Within PET-MAD-S 1.6 (machine-learned potential), NbMoN2 (space group P-3m1) is found to have an elastic constant C44 of 262.8 GPa.
Mo (molybdenum) was studied in GGA-PBEsol, where its elastic constant C44 equals 106.1 GPa, its Poisson's ratio (Hill average) equals 0.305, its longitudinal speed of sound in a polycrystal equals 6.558 km/s, its transverse speed of sound in a polycrystal equals 3.471 km/s and its elastic Debye temperature equals 465.2 K. In experiments on it, the C44 is 110 GPa (single crystal, 293 K, ultrasonic), the Poisson's ratio is 0.32 (bcc, 298 K), the longitudinal speed of sound is 6475 m/s (293 K), the transverse speed of sound is 3350 m/s, or 3.35 km/s (298 K) and the Debye temperature is 380 K (bcc, 298 K).
Within MACE-MPA-0 (machine-learned potential), SnSrTi$_{2}$O$_{6}$ (space group P4/mmm) is found to have an elastic constant C44 of 85.92 GPa, a Poisson's ratio (Hill average) of 0.281, a longitudinal speed of sound in a polycrystal of 7.486 km/s, a transverse speed of sound in a polycrystal of 4.130 km/s and an elastic Debye temperature of 594.0 K.
Within PET-MAD-S 1.6 (machine-learned potential), GaAlBi$_{2}$ (space group P$\bar{4}$m2) is found to have an elastic constant C44 of 31.00 GPa, a Poisson's ratio (Hill average) of 0.272, a longitudinal speed of sound in a polycrystal of 3.361 km/s, a transverse speed of sound in a polycrystal of 1.882 km/s and an elastic Debye temperature of 195.9 K.
NiSi$_{2}$ (nickel disilicide) (space group Fm$\bar{3}$m) was studied in GGA-PBEsol, where its elastic constant C44 equals 74.89 GPa.
Within MACE-MPA-0 (machine-learned potential), Ge$_{3}$C (space group P3m1) is found to have an elastic constant C44 of 35.89 GPa.
Mg2STe (space group P3m1) was studied in PET-MAD-S 1.6+D3(BJ) (machine-learned potential), where its elastic constant C44 equals 16.06 GPa, its Poisson's ratio (Hill average) equals 0.326, its longitudinal speed of sound in a polycrystal equals 4.697 km/s, its transverse speed of sound in a polycrystal equals 2.387 km/s and its elastic Debye temperature equals 264.7 K.
Within PET-OMat-S (machine-learned potential), Ta$_{2}$NbMo$_{2}$C$_{5}$ (space group I4/mmm) is found to have an elastic constant C44 of 129.1 GPa.
L12 titanium trialuminide (space group Pm$\bar{3}$m) was studied in GGA-PBEsol, where its elastic constant C44 equals 83.48 GPa, its Poisson's ratio (Hill average) equals 0.227, its longitudinal speed of sound in a polycrystal equals 7.813 km/s, its transverse speed of sound in a polycrystal equals 4.644 km/s and its elastic Debye temperature equals 615.4 K. In experiments on TiAl3 (I4/mmm), the Poisson's ratio is 0.18. In experiments on TiAl3 (I4/mmm), the Debye temperature is 681 K (single crystal, 295 K, from elastic constants, ultrasonic velocities).
Rb$_{4}$CrPtF$_{12}$ (space group R$\bar{3}$m) was studied in PET-OMat-S (machine-learned potential), where its elastic constant C44 equals 6.04 GPa.
Within GFN1-xTB (tight binding), Ga$_{3}$PAs$_{2}$ (space group P3m1) is found to have an elastic constant C44 of 27.28 GPa, a Poisson's ratio (Hill average) of 0.289, a Vickers hardness (empirical estimate) of 4.478 GPa, a longitudinal speed of sound in a polycrystal of 4.665 km/s, a transverse speed of sound in a polycrystal of 2.542 km/s and an elastic Debye temperature of 294.6 K.
Within PET-MAD-S 1.6 (machine-learned potential), Li3AuI4 (space group I4/mmm) is found to have an elastic constant C44 of 9.99 GPa, a Poisson's ratio (Hill average) of 0.298, a longitudinal speed of sound in a polycrystal of 2.782 km/s, a transverse speed of sound in a polycrystal of 1.493 km/s and an elastic Debye temperature of 164.5 K.
Sn$_{3}$STe$_{2}$ (space group P$\bar{3}$m1) was studied in SevenNet-l3i5 (machine-learned potential), where its elastic constant C44 equals 34.86 GPa, its Poisson's ratio (Hill average) equals 0.289, its longitudinal speed of sound in a polycrystal equals 3.492 km/s, its transverse speed of sound in a polycrystal equals 1.901 km/s and its elastic Debye temperature equals 203.7 K.
Within MACE-MPA-0 (machine-learned potential), LaMn$_{2}$Co$_{3}$ (space group P6/mmm) is found to have an elastic constant C44 of 45.23 GPa, a Poisson's ratio (Hill average) of 0.321, a longitudinal speed of sound in a polycrystal of 4.683 km/s, a transverse speed of sound in a polycrystal of 2.406 km/s and an elastic Debye temperature of 323.5 K.
Within AM05, L12 Ag3Au (space group Pm-3m) is found to have an elastic constant C44 of 59.08 GPa, a Poisson's ratio (Hill average) of 0.363, a longitudinal speed of sound in a polycrystal of 3.650 km/s, a transverse speed of sound in a polycrystal of 1.690 km/s and an elastic Debye temperature of 220.7 K.
ZnSnO$_{3}$ (zinc tin trioxide) (space group R32) was studied in MACE-MPA-0 (machine-learned potential), where its elastic constant C44 equals 46.29 GPa, its Poisson's ratio (Hill average) equals 0.357, its longitudinal speed of sound in a polycrystal equals 5.859 km/s, its transverse speed of sound in a polycrystal equals 2.765 km/s and its elastic Debye temperature equals 406.5 K.
Hg4S3Se (space group P3m1) (on the lattice of Cd4S3Se) was studied in SevenNet-l3i5 (machine-learned potential), where its elastic constant C44 equals 9.91 GPa, its Poisson's ratio (Hill average) equals 0.402, its longitudinal speed of sound in a polycrystal equals 3.051 km/s, its transverse speed of sound in a polycrystal equals 1.234 km/s and its elastic Debye temperature equals 138.4 K.
Within PET-OMat-S (machine-learned potential), Ca$_{2}$AgAuP$_{2}$ (space group P$\bar{6}$m2) is found to have an elastic constant C44 of 27.68 GPa.
AlIn$_{2}$GaO$_{6}$ (space group R3) was studied in MACE-MPA-0 (machine-learned potential), where its elastic constant C44 equals 73.61 GPa, its Poisson's ratio (Hill average) equals 0.307, its longitudinal speed of sound in a polycrystal equals 6.752 km/s, its transverse speed of sound in a polycrystal equals 3.561 km/s and its elastic Debye temperature equals 530.0 K.
Within PET-OMat-S (machine-learned potential), InBSb2 (space group P3m1) is found to have an elastic constant C44 of 20.15 GPa.
Cu$_{2}$GaAlTe$_{4}$ (space group I$\bar{4}$) was studied in PET-MAD-S 1.6 (machine-learned potential), where its elastic constant C44 equals 33.01 GPa.
AgCd (space group P$\bar{6}$m2) was studied in CHGNet 0.3.0 (machine-learned potential), where its elastic constant C44 equals 7.98 GPa, its Poisson's ratio (Hill average) equals 0.441, its longitudinal speed of sound in a polycrystal equals 2.675 km/s, its transverse speed of sound in a polycrystal equals 0.871 km/s and its elastic Debye temperature equals 109.4 K.
Within SevenNet-l3i5 (machine-learned potential), CsKSn2Br6 (space group P4/mmm) is found to have an elastic constant C44 of 3.82 GPa.
Li6PAs (space group P4/mmm) was studied in PET-OMAD-S (machine-learned potential), where its elastic constant C44 equals 17.86 GPa.
Within MACE-MPA-0+D3(BJ) (machine-learned potential), 2H-tin(IV) sulfide (space group P$\bar{3}$m1) is found to have an elastic constant C44 of 13.37 GPa and a Poisson's ratio (Hill average) of 0.245.
In2Ga3AlSb6 (space group P3m1) was studied in SevenNet-0 (machine-learned potential), where its elastic constant C44 equals 13.17 GPa, its Poisson's ratio (Hill average) equals 0.346, its Vickers hardness (empirical estimate) equals 2.049 GPa, its longitudinal speed of sound in a polycrystal equals 3.349 km/s, its transverse speed of sound in a polycrystal equals 1.624 km/s and its elastic Debye temperature equals 170.8 K.
Within PET-OMAD-S (machine-learned potential), BaSrMoWO8 (space group I-4) is found to have an elastic constant C44 of 28.21 GPa, a Poisson's ratio (Hill average) of 0.313, a longitudinal speed of sound in a polycrystal of 4.214 km/s, a transverse speed of sound in a polycrystal of 2.200 km/s and an elastic Debye temperature of 294.2 K.
Within MACE-MPA-0 (machine-learned potential), TiWIr2 (space group P4/mmm) is found to have an elastic constant C44 of 69.71 GPa, a Poisson's ratio (Hill average) of 0.328, a longitudinal speed of sound in a polycrystal of 4.734 km/s, a transverse speed of sound in a polycrystal of 2.397 km/s and an elastic Debye temperature of 325.2 K.
Within PET-OMAD-S (machine-learned potential), GeCSi4N8 (space group R3m) is found to have an elastic constant C44 of 94.77 GPa, a Poisson's ratio (Hill average) of 0.230, a Vickers hardness (empirical estimate) of 20.96 GPa, a longitudinal speed of sound in a polycrystal of 9.589 km/s, a transverse speed of sound in a polycrystal of 5.676 km/s and an elastic Debye temperature of 917.0 K.
Within MACE-MPA-0 (machine-learned potential), Ba$_{2}$TiRuO$_{6}$ (space group P4/mmm) is found to have an elastic constant C44 of 89.84 GPa, a Poisson's ratio (Hill average) of 0.290, a longitudinal speed of sound in a polycrystal of 6.435 km/s, a transverse speed of sound in a polycrystal of 3.501 km/s and an elastic Debye temperature of 490.8 K.
Within EAM (force field), CoPtNi$_{2}$ (space group R$\bar{3}$m) is found to have an elastic constant C44 of 54.87 GPa, a Poisson's ratio (Hill average) of 0.353, a longitudinal speed of sound in a polycrystal of 4.492 km/s, a transverse speed of sound in a polycrystal of 2.141 km/s and an elastic Debye temperature of 314.2 K.
ScSb (scandium monoantimonide) (space group Fm$\bar{3}$m) (using the ScBi cell parameters) was studied in GGA-PBE, where its elastic constant C44 equals 24.08 GPa.